Simulation summary

According to DFT (PBEsol), Mg2Cd3SSe4 [Imm2] has a lattice constant a of 4.232 Å, a lattice constant b of 21.09 Å, a lattice constant c of 5.974 Å, a density of 4.570 g/cm³ and a mean distance to the nearest neighbour of 2.553 Å. At the r2SCAN meta-GGA level, HfSnO4 [P-4m2] (at 12 GPa) shows a lattice constant a of 3.511 Å, a lattice constant c of 5.169 Å, a density of 9.412 g/cm³, a mean distance to the nearest neighbour of 2.019 Å, a shortest distance from Sn to its first shell of neighbours of 2.023 Å and a longest distance from Sn to its first shell of neighbours of 2.023 Å. According to DFT (PBEsol), Cu3Au-type ZrIr$_{3}$ has a lattice constant a of 3.935 Å, a density of 18.20 g/cm³ and a mean distance to the nearest neighbour of 2.782 Å. When ZrIr3 (Pm-3m) is measured, a = 3.943 Å (diffraction). At the r2SCAN+D3(BJ) level, Te$_{3}$As$_{4}$ [R$\bar{3}$m] (biaxial ε$_{∥}$ = +1.2%, (0001) plane) shows a lattice constant a of 4.034 Å, a lattice constant c of 38.35 Å, a density of 6.291 g/cm³, a mean distance to the nearest neighbour of 2.786 Å, a shortest distance from As to its first shell of neighbours of 2.622 Å and a longest distance from As to its first shell of neighbours of 2.977 Å. According to r2SCAN meta-GGA, PdCu intermetallic [R$\bar{3}$m] (at 3 GPa) has a lattice constant a of 2.693 Å, a lattice constant c of 12.60 Å, a density of 10.70 g/cm³, a mean distance to the nearest neighbour of 2.613 Å, a shortest distance from Pd to its first shell of neighbours of 2.613 Å and a longest distance from Pd to its first shell of neighbours of 2.693 Å. According to DFT (PBEsol), La$_{2}$FeGe$_{4}$ (lanthanum iron germanide) [Amm2] has a lattice constant a of 4.238 Å, a lattice constant b of 4.325 Å, a lattice constant c of 16.21 Å, a density of 6.976 g/cm³ and a mean distance to the nearest neighbour of 2.613 Å. At the r2SCAN meta-GGA level, ZnGa$_{3}$ intermetallic [P4/mmm] shows a lattice constant a of 2.751 Å, a lattice constant c of 8.940 Å, a density of 6.737 g/cm³, a mean distance to the nearest neighbour of 2.751 Å, a shortest distance from Zn to its first shell of neighbours of 2.751 Å and a longest distance from Zn to its first shell of neighbours of 2.850 Å. According to r2SCAN meta-GGA, NaBaCdSb (sodium barium cadmium antimonide) [F$\bar{4}$3m] has a lattice constant a of 8.073 Å, a density of 4.979 g/cm³ and a mean distance to the nearest neighbour of 3.496 Å. According to HSE06 hybrid DFT, ordered Ba$_{0.5}$Sr$_{0.5}$Sn$_{2}$O$_{3}$ [Amm2] has a lattice constant a of 7.972 Å, a lattice constant b of 6.168 Å, a lattice constant c of 9.687 Å, a density of 5.549 g/cm³ and a mean distance to the nearest neighbour of 2.161 Å. According to HSE06 hybrid DFT, ordered YSc$_{0.5}$In$_{0.5}$N$_{2}$ [Pmm2] has a lattice constant a of 3.342 Å, a lattice constant b of 4.779 Å, a lattice constant c of 6.627 Å, a density of 6.176 g/cm³ and a mean distance to the nearest neighbour of 2.323 Å. At the r2SCAN meta-GGA level, Sc2Cu6Ge [C2/m] (at 6 GPa) shows a lattice constant a of 8.426 Å, a lattice constant b of 5.163 Å, a lattice constant c of 5.752 Å, a density of 7.310 g/cm³, a mean distance to the nearest neighbour of 2.414 Å and a shortest distance from Sc to its first shell of neighbours of 2.703 Å. At the DFT (PBEsol) level, Mn$_{3}$FeAl$_{4}$ intermetallic [P4/mmm] (uniaxially strained by -4.5% along [001]) shows a lattice constant a of 2.887 Å, a lattice constant c of 11.64 Å, a density of 5.624 g/cm³, a mean distance to the nearest neighbour of 2.489 Å, a shortest distance from Fe to its first shell of neighbours of 2.442 Å and a longest distance from Fe to its first shell of neighbours of 2.442 Å.